Simulation summary

PdLa2Si3 (Pmm2, No. 25) by r2SCAN+SOC (remark: doubtful: it includes the strain energy of another functional's geometry) → formation energy per atom -0.94 eV atom⁻¹
Pt2InSi2 (C2/m, No. 12) by r2SCAN+rVV10 → formation energy per atom -0.52 eV atom⁻¹
KC2S2 (I4/mmm, No. 139) by PET-MAD-S 1.6 (machine-learned potential) → formation energy per atom -0.29 eV atom⁻¹
A15 niobium-three-tin by PET-OMat-S (machine-learned potential) → formation energy per atom -0.18 eV atom⁻¹; vs measured: NbSn0.3333 (alloy, Pm-3n): formation enthalpy -21.59 kJ/mol, or -0.1678 eV/atom (298 K, Knudsen effusion mass spectrometry at high temperature)